Simulation summary

Nb4Li4SO7 in Cm, No. 8, +2.25% biaxial strain in the (001) plane by CHGNet 0.3.0 (machine-learned potential) => average volume per atom 11.2 Å^3/atom
Sc2AsSb in R-3m, No. 166 by DFT (r2SCAN) => average volume per atom 22.9 Å^3/atom
3R-ScAgO2 by PBEsol+U => average volume per atom 13.5 Å^3/atom
Al5Cu2NiIr2 in Cm, No. 8 by DFT-PBEsol => average volume per atom 14.1 Å^3/atom
Hg3Mg2S5 in I-4m2, No. 119 by hybrid DFT (HSE06) => average volume per atom 24.6 Å^3/atom
SnPb3Se3Te in Amm2, No. 38, -1% biaxial strain in the (001) plane by PET-MAD-S 1.6 (machine-learned potential) => average volume per atom 30.1 Å^3/atom
Al5PtMoNb in Pmm2, No. 25 by hybrid DFT (HSE06) => average volume per atom 15.2 Å^3/atom
AlB2-type YSi2 by mBEEF => average volume per atom 18.8 Å^3/atom [lab value: volume = 17.71 Å³/atom (diffraction)]